Compound & Symmetry & System & Theory & Remark & Result & observed \\
\hline
As$_5$P$_3$ & P1 & P1-type order, 75% pairs of dissimilar atoms & rVV10 & - & ΔH$_f$ 0.1 eV atom⁻¹ & - \\
SrNiYTaO6 & F-43m & - & DFT-HSE06 & doubtful: two programs disagree under PBEsol & electron band mass 0.70 m0 & - \\
Mg$_2$ZrPbO$_6$ & R3 & (0001) plane strained biaxially by +2% & DFT-r2SCAN & doubtful & hole conductivity effective mass (directional harmonic mean) 2.743 m0 & - \\
Ti$_2$ZnO & Cmcm & - & DFT-PBEsol & - & density of states N(E) averaged over approximately E$_F$ ± 0.2 eV 0.718 states/eV per atom & - \\
HfCuIr$_2$Co$_2$Al$_2$ & P-4m2 & (001) plane strained biaxially by +3% & DFT-PBEsol & - & density of states N(E) averaged over approximately E$_F$ ± 0.2 eV 0.425 states/eV per atom; elastic strain energy 18.96 meV/atom; average in-plane stress (σ$_{xx}$ + σ$_{yy}$)/2 (tensile > 0) 7.954 GPa & - \\
LaCoGe & P4/nmm & ↑↓↑↓ spin stacking of (100) planes & DFT-PBEsol & - & spin polarization around the Fermi energy 12.75 %; E − E(FM start) 0.00 meV per Co atom & - \\
InGaS$_3$ & P6$_1$ & (0001) plane strained biaxially by +1% & DFT-r2SCAN & - & volume 24 Å^3/atom & - \\
GeSb$_2$SeTe$_3$ & Pm & (001) plane strained biaxially by -2% & rev-vdW-DF2 & - & first-shell Sb bond distance (max.) 3.174 angstrom; ε$_{zz}$ (z normal to the (001) plane) 2.321 % & - \\
Co5Pb & Cmmm & - & DFT-PBEsol & - & density of states N(E) averaged over approximately E$_F$ ± 0.2 eV 1.194 states/eV per atom; spin polarization around the Fermi energy -59.16 %; maximum spin magnetic moment on a single atom 1.491 Bohr magnetons; E$_{MCA}$ (positive: easy axis, negative: easy plane) -0.025 meV/atom; magnetocrystalline anisotropy energy per unit volume (positive values favor an easy axis) -0.323 MJ/m³; orbital moment of the most magnetic element 0.059 Bohr magnetons & - \\
CdSc$_4$Sb$_4$Se & R3m & cell parameters taken from CdAl$_4$Sb$_4$Se & DFT-HSE06 & - & computed electronic band gap 1.5 eV & - \\
vacancy-ordered double perovskite Rb2SeBr6 & Fm-3m & -2.4% uniaxial strain along [111] & LAK & - & computed electronic band gap 2.2 eV & - \\
C14H16Cl2N2O6 & P-1 & +2.4% biaxial strain in the (100) plane, other dimensions held & r²SCAN+D3(BJ) & doubtful: the result may have an error that comes from the set-up or the analysis & hole conductivity effective mass (directional harmonic mean) 5.491 m0 & - \\
Co$_3$PtCu & R3m & under an applied pressure of 10 GPa & EV93 & - & density of states N(E) averaged over approximately E$_F$ ± 0.2 eV 0.836 states/eV per atom; spin polarization around the Fermi energy -64.75 %; maximum spin magnetic moment on a single atom 1.788 Bohr magnetons & - \\
YNiAl$_4$Ge$_2$ & R-3m & - & DFT (LDA) & - & computed electronic band gap 0.0 eV & - \\
RuPt$_3$Al$_4$ & P4/mmm & - & DFT-PBEsol & - & lowest ω$_{opt}$(Γ) (< 0 if imaginary) -28.45 cm⁻¹ & - \\
AuSi$_2$ & I4/mmm & - & DFT-PBEsol & - & ΔH$_f$ 0.4 eV atom⁻¹ & - \\
C6H11NSe5 & P1 & - & DFT (LDA) & doubtful: it includes the strain energy of another functional's geometry & ΔH$_f$ 0.0 eV atom⁻¹ & - \\
W3ZrS8 & P-6m2 & - & rSCAN & - & computed electronic band gap 0.0 eV & - \\
LiSc$_2$OsO$_6$ & P2$_1$/c & (001) plane strained biaxially by +1.5% & DFT-HSE06 & - & computed electronic band gap 1.9 eV & - \\
Ga$_2$Al$_2$B$_3$Sb$_7$ & R3m & - & MACE-MPA-0 (machine-learned potential) & - & elastic stiffness c44 25.55 GPa; Poisson's ratio (Hill) 0.313; calculated Vickers hardness (empirical relation) 4.138 GPa; aggregate compressional wave velocity V$_P$ 4.397 km/s; transverse acoustic velocity v$_T$ in polycrystalline form 2.293 km/s; Debye temperature (elastic) 262.9 K & - \\
L12 AgCu$_3$ & - & - & DFT-HSE06 & doubtful: the k-mesh, or the interpolation on it, may be too coarse & density of states N(E) averaged over approximately E$_F$ ± 0.2 eV 0.292 states/eV per atom; average electron speed at the Fermi level 10.77 10⁵ m/s & - \\
C3H6N8 & P-1 & - & r²SCAN+rVV10 & - & volume 8 Å^3/atom & volume = 8.57 Å³/atom (150 K, diffraction) \\
MoCo$_4$Al$_5$ & P4/mmm & -3% biaxial strain parallel to (100), zero out-of-plane strain & DFT-r2SCAN & - & density of states N(E) averaged over approximately E$_F$ ± 0.2 eV 0.504 states/eV per atom; elastic strain energy 32.10 meV/atom; average in-plane stress (σ$_{xx}$ + σ$_{yy}$)/2 (tensile > 0) -15.18 GPa & - \\
Pt$_2$AgS$_4$ & P2/m & - & DFT-HSE06 & - & computed E$_g$ (direct) 1.617 eV & - \\